DFT results

CaFe2O4-type calcium gallate by SevenNet-0 (machine-learned potential) -> mean atomic volume 11 Å^3/atom [observed: CaGa2O4 (P21/c): volume 13.29 Å³/atom (diffraction)]
MgZnTiO4 (Cm) by DFT-r2SCAN -> mean atomic volume 12 Å^3/atom
BaBiSe2F (P4/nmm) by DFT-r2SCAN -> mean atomic volume 27 Å^3/atom
Ni6SiGe (P4/mmm), -1% uniaxial strain along [100] by PET-OMat-S (machine-learned potential) -> mean atomic volume 11 Å^3/atom
Y2CoNi4Si3 (P-4m2), -1% uniaxial strain along [100] by PET-OMat-S (machine-learned potential) -> mean atomic volume 15 Å^3/atom
pyrite-type lead dioxide, under uniaxial strain of +1% in the [111] direction by DFT-r2SCAN -> mean atomic volume 13 Å^3/atom [observed: unstrained PbO2 (P42/mnm): volume 13.88 Å³/atom (diffraction)]
HfBa2OS3 (Immm), biaxially strained by +0.5% in the (001) plane by DFT-HSE06 -> mean atomic volume 24 Å^3/atom
strontium aluminum tantalate (P4/mmm), initial space group P4/mmm, form 1 by SevenNet-l3i5 (machine-learned potential) -> mean atomic volume 12 Å^3/atom
Hg3Zn4S3Te4 (R3m) by DFT-PBEsol -> mean atomic volume 27 Å^3/atom
36H-SiC (P3m1), -1.5% biaxial strain in the (0001) plane by r2SCAN+D3(BJ) -> mean atomic volume 10 Å^3/atom [observed: unstrained SiC (P3m1): volume 10.33 Å³/atom (diffraction)]
ZnIrY2 (P4/mmm) by DFT-HSE06 -> mean atomic volume 22 Å^3/atom
Au3ZrS4 (P-43m) by DFT-r2SCAN (remark: doubtful) -> mean atomic volume 26 Å^3/atom